Calculated properties

tetragonal vanadium nickel silicide VNi6Si (P4/mmm) by MACE-MPA-0 (machine-learned potential) → volume 11.0 Å³ per atom
orthorhombic Al4O4Si (Cmc21) by DFT (PBEsol) → volume 15.6 Å³ per atom
rhombohedral CoPd3Ni3 intermetallic (R3m) by DFT (PBEsol) → volume 12.4 Å³ per atom
monoclinic ordered Sn0.3125Ge0.25Si0.4375 (Pm) by DFT (PBEsol) → volume 24.8 Å³ per atom
tetragonal Ru12Al2In intermetallic (I4/m) by DFT (PBEsol) → volume 13.9 Å³ per atom
tetragonal Co2PtGa3 intermetallic (P4/mmm) by DFT (PBEsol) → volume 12.7 Å³ per atom
triclinic C14H14N4O6 (P-1), -1.5% uniaxial strain parallel to [100] by rVV10 → volume 8.7 Å³ per atom [expt.: unstrained C14H14N4O6 (P-1): volume = 9.58 Å³/atom (150 K, diffraction)]
U2PN2 (P-3m1) by SevenNet-0 (machine-learned potential) → volume 16.2 Å³ per atom
InMn4NiSe8 (F-43m) by DFT (PBEsol) → volume 20.3 Å³ per atom
trigonal CCrMoN (P3m1), (0001)-plane biaxial strain: +1% by r2SCAN+rVV10 → volume 9.3 Å³ per atom
rhombohedral iridium yttrium fluoride IrYF6 (R-3) by LC-ωPBE → volume 16.9 Å³ per atom
IrSi (Pm-3m) by DFT (PBEsol) → volume 13.2 Å³ per atom [expt.: IrSi (Pnma): volume = 13.99 Å³/atom (diffraction)]
C18H10Cl2O2Se2 (P-1) by r2SCAN+D3(BJ)-ATM → volume 11.4 Å³ per atom
tetragonal Ag4Al3 intermetallic (I4mm) by EAM (force field) → volume 16.8 Å³ per atom
tetragonal vanadium chromium carbide V3CrC4 (P4/mmm) by DFT (r2SCAN) → volume 8.8 Å³ per atom
Ca4Bi2O (I4/mmm) by vdW-DF-C09 → volume 25.6 Å³ per atom
hexagonal TaRu2 intermetallic (P6422) by LAK → volume 15.9 Å³ per atom
TaPt3Se8 (C2/m), at 6 GPa by HSE06+D3(BJ) → volume 18.7 Å³ per atom
orthorhombic BiSb3Y4 (Fmmm) by DFT (PBEsol) → volume 29.1 Å³ per atom
cubic MgTaRh2 intermetallic (Fm-3m) by PET-OMat-S (machine-learned potential) → volume 15.6 Å³ per atom
orthorhombic lithium tantalum oxide Li3TaO4 (Pmn21), external pressure of 5 GPa by hybrid DFT (HSE06) → volume 10.0 Å³ per atom [expt.: Li3TaO4 (C2/c) at ambient pressure: volume = 9.43 Å³/atom (293 K, diffraction)]
tetragonal ordered Si0.5Ge0.5 (P-4m2) by AM05 → volume 21.5 Å³ per atom
orthorhombic copper titanium oxide CuTiO3 (Pnma) by DFT (r2SCAN) → volume 10.0 Å³ per atom
Rh2CuAl3 (P4/mmm) by optB88-vdW → volume 13.7 Å³ per atom